First-principles data

compound	space group	functional	remark	theoretical E_gap [eV]	measured
ScCo4B4	P2/c	r2SCAN meta-GGA	-	0.00	-
half-Heusler HfPtGe	-	HSE06 hybrid DFT	-	1.51	-
K2HfGeO5	Cmcm	r²SCAN+rVV10	-	4.49	-
GdZr7O15F	P1	HSE06 hybrid DFT	-	5.32	-
PbF3	P-31c	HSE06+D3	-	4.49	-
Sc2MoO6	P42/mnm	r2SCAN meta-GGA	-	2.13	-
La4Ti3O12	P21/c	r²SCANh	-	4.19	La4Ti3O12 (R-3): band gap = 3.95 eV (powder, diffuse reflectance onset)
SmSe2S	Cmcm	HSE06 hybrid DFT	4f levels left out	0.00	-